First-principles data

At the r²SCAN level, Y3Ru intermetallic [Pnma] shows a volume of 26.9 Å³/atom.
At the r²SCAN level, Ta3Mo intermetallic [Immm] shows a volume of 17.3 Å³/atom.
At the r²SCAN level, the gallium sulfide GaS2 [P-1] shows a volume of 23.7 Å³/atom.
At the r²SCAN level, the magnesium mercury cadmium telluride MgHg2Cd2Te5 [Cm] shows a volume of 35.0 Å³/atom.
At the r²SCAN level, 4H-silicon carbide shows a volume of 10.3 Å³/atom. Experiment gives SiC (R3m) a volume of 10.36 Å³/atom (diffraction).
According to HSE, the zinc beryllium selenide Zn3BeSe4 [P-43m] has a volume of 21.5 Å³/atom.
At the r²SCAN level, titanium oxyfluoride [P4/mmm] shows a volume of 14.0 Å³/atom.
At the r²SCAN level, HfTiPd6 intermetallic [P63/mmc] shows a volume of 15.3 Å³/atom.
According to r²SCAN, FeGa intermetallic [P4/mmm] has a volume of 13.0 Å³/atom. Measurements on FeGa (R-3m) find a volume of 13.33 Å³/atom (diffraction).
At the r²SCAN level, Mo2CoBe3 intermetallic [P63/mmc] shows a volume of 10.7 Å³/atom.
At the r²SCAN level, Ba3Ag3In intermetallic [Cmcm] shows a volume of 33.0 Å³/atom.
According to r²SCAN, CaLaAlO4 [Cmcm] has a volume of 12.1 Å³/atom.
According to HSEsol, Ge3Te4 [R-3m] has a volume of 26.4 Å³/atom.
At the r²SCAN level, RbNa2AsO4 [I-42m] shows a volume of 15.6 Å³/atom.
At the r2SCANh level, the mercury zinc selenide HgZn2Se3 [Cc] shows a volume of 24.7 Å³/atom.
According to r²SCAN, the barium americium zirconium oxide Ba2AmZrO6 [P4/mmm] has a volume of 15.9 Å³/atom.
According to r²SCAN, petříčekite (copper diselenide) has a volume of 19.6 Å³/atom. When CuSe2 (Pnnm) is measured, the volume is 19.43 Å³/atom (diffraction).
At the r²SCAN level, V2Cu intermetallic [Immm] shows a volume of 13.2 Å³/atom.
At the vdW-DF3-opt2 level, Ba2LaPt [P4/nmm] shows a volume of 42.8 Å³/atom.
At the r²SCAN level, NaPtGaO4 [Imma] shows a volume of 11.1 Å³/atom.
At the r²SCAN level, Sc5SeS5 [C2/m] shows a volume of 19.6 Å³/atom.
According to r²SCAN, BaNiO3 [P63cm] (no spin) has a volume of 13.2 Å³/atom. As measured, BaNiO3 (P63mc) has a volume of 13.20 Å³/atom (diffraction).
According to r2SCAN+rVV10, K2GeSe3 [P-1] has a volume of 30.7 Å³/atom.
At the r²SCAN level, Li2GeTe3 [Cmc21] shows a volume of 30.8 Å³/atom.
At the r2SCAN+U level, Cu4O(PO4)2 [Pnma] shows a volume of 11.4 Å³/atom. When Cu4O(PO4)2 (P-1) is measured, the volume is 11.25 Å³/atom (diffraction).
According to HSE, AgAlBr4 [P-42c] has a volume of 36.7 Å³/atom.
According to r²SCAN, Ti4SiN2 [Cmcm] has a volume of 12.1 Å³/atom.
According to r2SCAN+U, the bismuth iron oxide Bi3FeO7 [P21] has a volume of 13.9 Å³/atom.
According to r²SCAN, LiCaPb intermetallic [P-6m2] has a volume of 25.8 Å³/atom. As measured, it has a volume of 25.73 Å³/atom (293 K, diffraction).
At the HSE level, the lithium zinc titanium oxide Li3Zn3Ti6O16 [P21] shows a volume of 10.5 Å³/atom.
According to r²SCAN, Ca2LaCuF8 [I4/mmm] has a volume of 14.0 Å³/atom.
At the B3LYP level, lithium aluminum telluride [I-42d] shows a volume of 31.1 Å³/atom.